[PBEsol] Mg4P3Rb (P4/mmm): mean electron effective mass = 0.37 electron masses
[B3LYP] AuCu3I4 (P-43m) (remark: doubtful: it includes the strain energy of another functional's geometry): energy of mixing from CuI and AuI in the F-43m structure = 5.164 meV/atom
[PBEsol] Bi4Pd3PtY4 (P-43m): shear modulus (Hill average) = 43.01 GPa, Young's modulus (Hill average) = 111.4 GPa, elastic constant C11 = 146.3 GPa, elastic constant C12 = 63.03 GPa, elastic constant C44 = 43.94 GPa, Poisson's ratio (Hill average) = 0.295
[vdW-DF3-opt1] Be2P4SiSn (I-4), +3% biaxial strain in the (001) plane: theoretical band gap = 0.98 eV
[r²SCAN+D3(BJ)] Cu2S4V (P-42m), +0.8% biaxial strain in the (001) plane: strain normal to the (001) plane = -0.755 %
[HSE06+D3(BJ)] 1T-titanium ditelluride, +1.5% uniaxial strain along [1-100] (remark: without LO-TO splitting): highest zone-center phonon frequency = 311 cm⁻¹
[MACE-MPA-0 (machine-learned potential)] La2Au4Zn3Cd (C222): volume = 21.9 Å³ per atom
[HSE06] PtRh (P4/nmm): volume = 14.3 Å³ per atom
[HISS] InAs (P63/mmc): theoretical band gap = 0.00 eV [experiment: InAs (zincblende, F-43m): band gap = 0.35 eV (300 K)]
[SevenNet-l3i5 (machine-learned potential)] O6Sn2Ti (P-31m): lowest optical phonon at the zone centre (negative if imaginary) = 82.17 cm⁻¹
[HSE06] Cs4CuO2RbTe (P4/mmm), +2.25% shear strain between [110] and [001]: theoretical band gap = 1.96 eV
[PET-OMat-S (machine-learned potential)] Zr3In (Pmmm) (remark: without LO-TO splitting): highest zone-center phonon frequency = 175 cm⁻¹
[r²SCAN] AuMg2Sc (P4mm): density of states within about 0.2 eV of the Fermi level = 0.413 states/eV per atom, Drude plasma energy (mean over directions) = 4.793 eV, Drude plasma energy (in the basal plane) = 4.776 eV, Drude plasma energy (along c) = 4.829 eV, resistivity times mean free path, ρλ (mean over directions) = 14.25 10⁻¹⁶ Ω m², resistivity times mean free path, ρλ (in the basal plane) = 14.58 10⁻¹⁶ Ω m²
[PBEsol] N3OS2Y6 (C2/m): elastic Debye temperature = 517.8 K
[PBEsol] InN5Sc2Y2 (R3m): elastic Debye temperature = 628.8 K
[PBEsol] γ-nickel orthosilicate, +0.8% biaxial strain in the (110) plane: volume = 9.3 Å³ per atom [experiment: unstrained Ni2SiO4 (Fd-3m): volume = 9.30 Å³/atom (293 K, diffraction)]
[MS0] NiRhF6 (R-3), +2.4% biaxial strain in the (0001) plane, other dimensions held: net magnetic moment = 0.38 μB per atom
[r²SCAN] Ba3InO (Pm-3m), +1% biaxial strain in the (001) plane: density of states within about 0.2 eV of the Fermi level = 0.947 states/eV per atom, Drude plasma energy (mean over directions) = 3.129 eV, Drude plasma energy (in the basal plane) = 3.128 eV, Drude plasma energy (along c) = 3.131 eV, resistivity times mean free path, ρλ (mean over directions) = 16.87 10⁻¹⁶ Ω m², resistivity times mean free path, ρλ (in the basal plane) = 17.01 10⁻¹⁶ Ω m²
[HSE12] ThOsH6 (R-3m), +3% biaxial strain in the (10-10) plane: theoretical smallest direct gap = 3.960 eV
[HSE06] Cd2S3Zn (Cmc2_1): theoretical smallest direct gap = 2.470 eV
[r²SCAN] Ga2InN3 (I-4m2), -1.5% uniaxial strain along [001]: volume = 12.7 Å³ per atom
[PBEsol] Ge3La2Pt (Imm2): elastic Debye temperature = 240.8 K
[HSE06] GeH2Rb (C2): theoretical band gap = 2.63 eV
[PET-OMat-S (machine-learned potential)] BaNi4Sr (Immm) (remark: without LO-TO splitting): highest zone-center phonon frequency = 253 cm⁻¹